* In4P2NSb [Pmm2]: HSE06 volume per atom 24.5 Å³/atom
* InNH2 [R3m]: HSE06+D3(BJ) volume per atom 12.6 Å³/atom
* InGaNBi [Pmn2_1]: PBEsol (remark: doubtful: it relaxed to a cell whose proportions differ from the given one's by over 8%) volume per atom 21.8 Å³/atom
* Ru2TaSi [P4/mmm]: BEEF-vdW volume per atom 14.3 Å³/atom
* Ca2ZrSnN4 [P2/m], at 4 GPa: MACE-MPA-0 (machine-learned potential) volume per atom 13.1 Å³/atom
* SnO2 [Pbca], +1.5% isotropic strain within the (001) plane: r2SCAN volume per atom 11.1 Å³/atom [experiment: unstrained SnO2 (P42/mnm): volume = 11.97 Å³/atom (diffraction)]
* PtIrGeSi [Pmn2_1]: PBEsol volume per atom 15.1 Å³/atom
* Mo2VNb [Fm-3m]: HSE06 volume per atom 15.3 Å³/atom